## Ag2HgSnSe4 [I-42m]
HISS results
atomic volume: 27.9 Å3/atom
experimental value: Ag2HgSnSe4 (Pmn21): volume 27.13 Å³/atom (diffraction)